Computed values

According to DFT (PBEsol), delafossite AgInO2 (space group R-3m) has an a of 3.285 Å and a c-axis lattice parameter of 18.82 Å. In experiments on it, a = 3.277, c = 18.887 Å (3-layer polytype, powder XRD).
At the DFT (PBEsol) level, an isolated sheet of boron phosphide shows an a of 3.203 Å, a ⟨d_NN⟩ of 1.849 Å, a distance between the outermost atomic planes of 0.000 Å and an average bond length from B to its 3 closest atoms of 1.849 Å.
According to DFT (PBEsol), C substituting for N (next to 1 Si) in ZnSiN2 (space group R3m) (under -1.2% of biaxial strain in the (0001) plane (on the ordered crystal's own axes), 12.5% C) has an a of 3.022 Å, a c-axis lattice parameter of 15.75 Å, a mean distance between the dopant and the closest atom of 1.736 Å and a change in average atomic volume of 1.169 %.
According to DFT (PBE), MgPb2S2Se (space group C2/m, monoclinic) has an a of 7.152 Å, a unit-cell parameter b of 12.52 Å and a c-axis lattice parameter of 4.069 Å.
According to DFT (PBEsol), an indium atom occupying a tin lattice site (site 2 of 2) in NASICON-type RbSn2P3O12 (site fraction 1/4) has an a of 8.428 Å, a c-axis lattice parameter of 24.22 Å, an average distance from the dopant site to its 6 nearest neighbors of 2.131 Å and a change in average atomic volume of 2.100 %.
At the PBE+D3(BJ) level, Bi2Sb2SeTe5 (space group Cm, monoclinic) shows an a of 20.05 Å, a unit-cell parameter b of 4.286 Å, a c-axis lattice parameter of 7.416 Å, a mass density of 7.238 g/cm3, a ⟨d_NN⟩ of 3.037 Å and a β (conventional cell) of 97.06 degrees.
At the rev-vdW-DF2 level, 2H-molybdenum ditelluride (with +1% equibiaxial strain applied parallel to (0001)) shows an a of 3.570 Å and a c-axis lattice parameter of 13.98 Å. In the lab, unstrained MoTe2 (hexagonal, P63/mmc) shows a = 3.52, c = 13.97 Å.
According to DFT (PBE), manganese disulfide (space group Pa-3, cubic) has an a of 5.519 Å, a mass density of 4.703 g/cm3, a ⟨d_NN⟩ of 2.282 Å and a minimum interatomic distance of 2.274 Å. Experiment gives MnS2 (pyrite type (C2), Pa-3) a density of 3.465 g/cm³.
At the DFT (PBEsol) level, LiAsSe2 (space group C2/m, monoclinic) shows an a of 7.689 Å, a unit-cell parameter b of 7.672 Å, a c-axis lattice parameter of 5.567 Å, a mass density of 4.858 g/cm3, a ⟨d_NN⟩ of 2.494 Å and a β (conventional cell) of 93.16 degrees.
At the DFT (PBEsol) level, a molybdenum atom occupying a tantalum lattice site in Ta3VZr4C4N4 (space group P3m1, trigonal) (site fraction 1/6) shows an a of 6.060 Å, a c-axis lattice parameter of 5.720 Å, an average distance from the dopant site to its 6 nearest neighbors of 2.194 Å and a change in average atomic volume of -0.717 %.
At the PBE+D3(BJ) level, an iodine atom occupying a selenium lattice site in TaMoS2Se2 (space group P-6m2, hexagonal) (site fraction 1/8) shows an a of 3.299 Å, an average distance from the dopant site to its 3 nearest neighbors of 2.729 Å and a change in average atomic volume of 0.735 %.
According to DFT (PBEsol), PtZnGa2Al2 (space group R3m) has an a of 4.186 Å, a c-axis lattice parameter of 20.60 Å, a mass density of 7.234 g/cm3, a ⟨d_NN⟩ of 2.536 Å and a minimum interatomic distance of 2.483 Å.
At the PBE+D3(BJ) level, Y2C2IBr (space group Cm, monoclinic) shows an a of 7.079 Å, a unit-cell parameter b of 3.805 Å, a c-axis lattice parameter of 10.12 Å, a mass density of 4.996 g/cm3, a ⟨d_NN⟩ of 2.210 Å and a β (conventional cell) of 94.38 degrees.
At the DFT (PBE) level, BaSeS (space group Cc, monoclinic) shows an a of 9.523 Å, a unit-cell parameter b of 4.928 Å, a c-axis lattice parameter of 9.291 Å, a mass density of 4.270 g/cm3, a ⟨d_NN⟩ of 2.606 Å and a β (conventional cell) of 117.6 degrees.
At the PBE+D3(BJ) level, O1-NiO2 (space group P-3m1) (under -0.5% of biaxial strain in the (0001) plane) shows an a of 2.804 Å and a c-axis lattice parameter of 4.408 Å.
According to DFT (PBE), ε-Fe2N-type tungsten semicarbide has an a of 5.248 Å and a c-axis lattice parameter of 4.777 Å. Experiment gives it a = 5.184, c = 4.721 Å (ε-Fe2N type, powder, quenched from 2370-2670 K, neutron diffraction).
At the DFT (PBEsol) level, Al2PAs (space group R3m, rhombohedral) (biaxially strained by +4.5% in the (0001) plane ({111} in cubic notation)) shows an a of 4.119 Å and a c-axis lattice parameter of 18.88 Å.
According to DFT (PBE), Ga5P4As (space group Imm2, orthorhombic) has an a of 3.928 Å, a unit-cell parameter b of 19.63 Å, a c-axis lattice parameter of 5.547 Å, a mass density of 4.250 g/cm3, a ⟨d_NN⟩ of 2.391 Å and a minimum interatomic distance of 2.381 Å.
According to DFT (PBEsol), a tantalum atom occupying a niobium lattice site in NbV3O8 (space group C2/m, monoclinic) (site fraction 1/4) has an a of 9.205 Å, a unit-cell parameter b of 5.762 Å, a c-axis lattice parameter of 4.615 Å, an average distance from the dopant site to its 6 nearest neighbors of 1.975 Å and a change in average atomic volume of 0.075 %.
At the DFT (PBEsol) level, MnZnTe2 (space group R3m, rhombohedral) (remark: not the ground state) shows an a of 4.352 Å and a c-axis lattice parameter of 21.35 Å.
At the r2SCAN meta-GGA level, a magnesium atom occupying an indium lattice site in TlInBi2 (space group Pmma, orthorhombic) (with 12.5% magnesium) (remark: doubtful: the cells may differ in a second way, such as a distortion that only some of them made, so their differences needn't come from the stated change) shows an a of 4.896 Å, a unit-cell parameter b of 5.285 Å, a c-axis lattice parameter of 9.741 Å, an average distance from the dopant site to its 12 nearest neighbors of 3.373 Å and a change in average atomic volume of 0.117 %.
According to DFT (PBEsol), a barium atom occupying a strontium lattice site in C15 SrPd2 (with 12.5% barium) has an a of 7.799 Å, an average distance from the dopant site to its 16 nearest neighbors of 3.288 Å and a change in average atomic volume of 0.709 %.
According to DFT (PBEsol), a carbon atom occupying a nitrogen lattice site (site 1 of 2) in beta-silicon nitride (site fraction 1/16) has an a of 7.690 Å, a c-axis lattice parameter of 2.905 Å, an average distance from the dopant site to its 3 nearest neighbors of 1.815 Å and a change in average atomic volume of 1.447 %.
According to PBE+D3(BJ), Ga4Te2SeS (space group P3m1, trigonal) has an a of 3.897 Å and a c-axis lattice parameter of 16.13 Å.
At the DFT (PBEsol) level, a copper atom occupying a cadmium lattice site in CdZnSe2 (space group P-4m2, tetragonal) (with 25% copper) shows an a of 4.061 Å, a c-axis lattice parameter of 5.814 Å, an average distance from the dopant site to its 4 nearest neighbors of 2.415 Å and a change in average atomic volume of -4.287 %.
According to DFT (PBEsol), a gold atom occupying a zinc lattice site in Ba2ZnSb2 (space group C2/c, monoclinic) (site fraction 1/6) has an a of 9.926 Å, a unit-cell parameter b of 14.09 Å, a c-axis lattice parameter of 6.928 Å, an average distance from the dopant site to its 4 nearest neighbors of 2.824 Å and a change in average atomic volume of 0.307 %.
At the DFT (PBEsol) level, a lead atom occupying a tantalum lattice site (site 1 of 2) in Zr2Ta3C5 (space group C2/m, monoclinic) (with 11.1% lead) shows an a of 10.67 Å, a unit-cell parameter b of 3.234 Å, a c-axis lattice parameter of 7.915 Å, an average distance from the dopant site to its 6 nearest neighbors of 2.383 Å and a change in average atomic volume of 2.627 %.
According to r2SCAN meta-GGA, Sn2GeSi (space group P3m1) has an a of 4.251 Å, a c-axis lattice parameter of 7.149 Å, a mass density of 5.019 g/cm3, a ⟨d_NN⟩ of 2.588 Å and a smallest separation between two non-hydrogen atoms of 2.549 Å.
At the PBE+D3(BJ) level, an antimony atom occupying a tin lattice site in SnGeS4 (space group P3m1, trigonal) (site fraction 1/4) shows an a of 3.543 Å, a c-axis lattice parameter of 11.53 Å, an average distance from the dopant site to its 6 nearest neighbors of 2.581 Å and a change in average atomic volume of -0.120 %.
At the DFT (PBEsol) level, a zinc atom occupying an indium lattice site in Nb4InC3 (space group P6_3/mmc, hexagonal) (with 16.7% zinc) shows an a of 3.134 Å, a c-axis lattice parameter of 24.67 Å, an average distance from the dopant site to its 12 nearest neighbors of 3.056 Å and a change in average atomic volume of -0.659 %.
At the r2SCAN meta-GGA level, a lead atom occupying an aluminum lattice site in CoAgAl2 (space group P4/mmm, tetragonal) (site fraction 1/16) shows an a of 2.893 Å, a c-axis lattice parameter of 6.799 Å, an average distance from the dopant site to its 4 nearest neighbors of 2.656 Å and a change in average atomic volume of 3.181 %.
At the r2SCAN meta-GGA level, an aluminum atom occupying a bismuth lattice site in Rh2Bi (space group Fm-3m, cubic) (site fraction 1/8) shows an a of 6.113 Å, an average distance from the dopant site to its 8 nearest neighbors of 2.510 Å and a change in average atomic volume of -2.550 %.